Calculated properties

InAl2N3 in P3m1, No. 156, +3% axial strain in the [11-20] direction by PET-OMat-S (machine-learned potential) (remark: without LO-TO splitting) => top zone-centre optical mode 758 1/cm
NbNO in I41md, No. 109, at a pressure of 8 GPa by GLLB-SC => electron effective mass 0.48 m₀
Eu3SrF4Br4 in P4mm, No. 99 by PBE+U => V/N 22.6 Å³/atom
LiNi2AlO4 in P4/nmm by PBE+U => lattice constant a 7.275 Å, lattice parameter c 3.360 Å
SiO2 in Pccn, No. 56, +3% (100) biaxial strain by DFT-r2SCAN => V/N 14.0 Å³/atom [lab value: unstrained SiO2 (P3221): volume = 12.55 Å³/atom (diffraction)]
wurtzite LiBr by vdW-DF-cx (remark: without LO-TO splitting) => top zone-centre optical mode 344 1/cm [lab value: LiBr (Fm-3m): highest zone-centre phonon = 171 cm⁻¹ (film, 295 K, far-infrared transmission minimum)]
MgZnO2 in P3m1, No. 156, -1% (0001) biaxial strain by PET-OMat-S (machine-learned potential) => V/N 12.2 Å³/atom
cubic TlI by SevenNet-l3i5 (machine-learned potential) => V/N 38.9 Å³/atom [lab value: volume = 36.99 Å³/atom (diffraction)]
Pb2SnTiO6 in Pmm2 by SevenNet-l3i5 (machine-learned potential) => lowest optical-branch frequency at the BZ center (negative for an imaginary mode) -65.28 1/cm
TaSiC2 in P63mc, No. 186 by DFT-PBEsol => ΔH_f 0.09 eV per atom
InSb2AlN4 in P-4m2, No. 115 by DFT-r2SCAN => D(E) averaged from about 0.2 eV below to about 0.2 eV above E_F 0.324 states/eV per atom
LaVO3 in Pnma, No. 62 by DFT-PBEsol (remark: doubtful) => maximum site-projected spin moment 1.720 μB [lab value: ordered moment = 1.3 μB (for V, roughly, by neutron scattering)]
Pb3HfTi2O9 in Cmmm, No. 65 by DFT-PBE (remark: doubtful: it includes the strain energy of another functional's geometry) => ΔH_f -2.32 eV per atom
rock-salt InSb in Fm-3m, No. 225, +1.5% (001) biaxial strain, out-of-plane dimension fixed by DFT-r2SCAN => calculated bandgap energy 0.00 eV [lab value: unstrained InSb (zincblende, F-43m): band gap = 0.18 eV (298 K)]
Ba2TiSnO6 in P4/mmm, No. 123, -3% (110) biaxial strain by rigid-ion Morse (force field) => E_strain 20.71 meV/atom, direction-averaged in-plane stress σ_ip (positive for tension) -8.694 GPa
Sc3AlN4 in P4/mmm by BLYP => calculated bandgap energy 0.29 eV